{"compound": "Na₄SeS₃", "space_group": "#156", "method": "DFT (PBEsol)", "polycrystalline shear wave velocity [km/s]": 2.436, "Debye temperature from elastic constants [K]": 286.4}
{"compound": "Ga₄Se₃S", "space_group": "#8", "system": "atomically thin sheet, 1 layer thick", "method": "r2SCAN meta-GGA", "remark": "doubtful", "ionization potential [eV]": 6.21}
{"compound": "In₄GaBAs₆", "space_group": "#6", "method": "r2SCAN meta-GGA", "average distance d_avg from In to the 4 nearest atoms [Å]": 2.619, "average distance d_avg from Ga to the 4 nearest atoms [Å]": 2.484}
{"compound": "Hf₄Se", "space_group": "#122", "method": "r2SCAN meta-GGA", "cell length a [Å]": 8.310, "c lattice constant [Å]": 6.130, "ρ_calc [g cm⁻³]": 12.44, "avg. NN distance r_NN [Å]": 2.695, "minimum nearest-neighbour distance [Å]": 2.695}
{"compound": "Ge5Si3C2", "space_group": "Imm2", "system": "(010) surface, 7.3 Å film", "method": "DFT (PBEsol)", "calculated band gap [eV]": 0.00}
{"compound": "Ca₃Pt₈In", "space_group": "#8", "system": "Na substitutional on Ca (NaCa) (next to 4 Ca and 12 Pt), on 1 of 9 sublattice sites", "method": "r2SCAN meta-GGA", "near-Fermi-level density of states (DOS, window half-width ≈ 0.4 eV) [states/eV per atom]": 0.410}
{"compound": "BaIr₄In₆", "system": "slab cut parallel to the (001) plane, ~10 Å thick, indexed on the ordered crystal's axes, outermost In replaced by Ga", "method": "DFT (PBEsol)", "avg. NN distance r_NN [Å]": 2.598, "thickness between the outermost atoms [Å]": 8.316, "substituent–host NN distance in the slab [Å]": 2.491}
{"compound": "AlSiP₃", "space_group": "#62", "method": "HSE06 hybrid DFT", "mean atomic volume [Å³/atom]": 17.6, "lab value": "volume = 17.61 Å³/atom (diffraction)"}
{"compound": "MgCu₂GeSe₄", "space_group": "#121", "method": "vdW-DF-cx", "remark": "doubtful: the result may have an error that comes from the set-up or the analysis", "calculated maximum gap around the Fermi energy [eV]": 0.380}
{"compound": "CoNiMn2", "space_group": "P4/mmm", "method": "DFT-LDA", "calculated band gap [eV]": 0.00}
{"compound": "Ta₃B₄", "space_group": "#71", "system": "In substitutional on Ta (InTa) (7-fold site), In doping level: 6.67%", "method": "DFT (PBEsol)", "near-Fermi-level density of states (DOS, window half-width ≈ 0.4 eV) [states/eV per atom]": 0.246}
{"compound": "La₂VPt₃Si₄", "space_group": "#115", "system": "Zn substitutional on Si (Zn_{Si}) (site 2 of 3), on 1 of 16 sublattice sites", "method": "r2SCAN meta-GGA", "cell length a [Å]": 4.265, "c lattice constant [Å]": 10.16, "average distance from the dopant site to its 4 nearest neighbors [Å]": 2.546, "volume change per atom [%]": 0.278}
{"compound": "Mn₄PAs₃", "space_group": "#6", "system": "Fe substitutional on Mn (FeMn) (site 2 of 4), on 1 of 16 sublattice sites", "method": "r2SCAN meta-GGA", "near-Fermi-level density of states (DOS, window half-width ≈ 0.4 eV) [states/eV per atom]": 0.440, "spin polarization P close to the Fermi level [%]": 4.95, "total spin moment m_s of the cell [Bohr magnetons]": 56.68, "largest local magnetic moment (spin contribution) [Bohr magnetons]": 3.810}
{"compound": "GaAl₄NAs₄", "space_group": "#8", "method": "SevenNet-l3i5 (machine-learned potential)", "incompressibility [GPa]": 75}
{"compound": "Mn₂AlB₂", "space_group": "#127", "system": "Re substitutional on Mn (ReMn), on 1 of 12 sublattice sites", "method": "DFT (PBEsol)", "near-Fermi-level density of states (DOS, window half-width ≈ 0.4 eV) [states/eV per atom]": 0.553, "spin polarization P close to the Fermi level [%]": 32.00, "total spin moment m_s of the cell [Bohr magnetons]": 5.283, "largest local magnetic moment (spin contribution) [Bohr magnetons]": 0.569}
{"compound": "SrCaInN (001) surface", "space_group": "#63", "system": "thickness t = 7.4 Å", "method": "BEEF-vdW", "work function [eV]": 3.26}
{"compound": "Cu2CdGeSe2S2", "space_group": "Fmm2", "method": "HSEsol", "remark": "doubtful: it includes the strain energy of another functional's geometry", "enthalpy of mixing ΔH_mix from the I4̄2m end members Cu₂CdGeSe₄ and Cu₂CdGeS₄ [meV per atom]": 7.417}
{"compound": "Ca2NiCu", "space_group": "R3m", "method": "DFT-LDA", "remark": "doubtful: it includes the strain energy of another functional's geometry", "formation energy [eV/atom]": -0.11}
{"compound": "BeHgZnTe₃", "space_group": "#44", "method": "PET-OMat-S+D3(BJ) (machine-learned potential)", "mean atomic volume [Å³/atom]": 28.0}
{"compound": "Pb₄CdS₅ (001) surface", "space_group": "#87", "system": "thickness t = 5.9 Å", "method": "r²SCAN+rVV10", "calculated direct gap E_g,dir [eV]": 2.134}
{"compound": "MgZn2S2Se", "space_group": "Cm", "system": "In substituting for Mg, 1 in 6", "method": "r2SCAN meta-GGA", "remark": "doubtful: the moment doesn't fit the electron count, so bands are partly filled on this k-mesh", "total spin moment m_s of the cell [Bohr magnetons]": 0.889, "largest local magnetic moment (spin contribution) [Bohr magnetons]": 0.223}
{"compound": "Ta₄AlSi (100) surface", "space_group": "#97", "system": "thickness t = 12.4 Å", "method": "DFT (PBEsol)", "near-Fermi-level density of states (DOS, window half-width ≈ 0.2 eV) [states/eV per atom]": 0.755}
{"compound": "Ru4Rh", "space_group": "P-3m1", "system": "Pt substituting for Ru (site 1 of 4), 4.17% Pt", "method": "r2SCAN meta-GGA", "near-Fermi-level density of states (DOS, window half-width ≈ 0.4 eV) [states/eV per atom]": 0.926}
{"compound": "Sn₃Ge₇C₂", "space_group": "#8", "system": "Sb substitutional on Sn (SbSn) (site 1 of 3), on 1 of 9 sublattice sites", "method": "r2SCAN meta-GGA", "near-Fermi-level density of states (DOS, window half-width ≈ 0.4 eV) [states/eV per atom]": 0.160}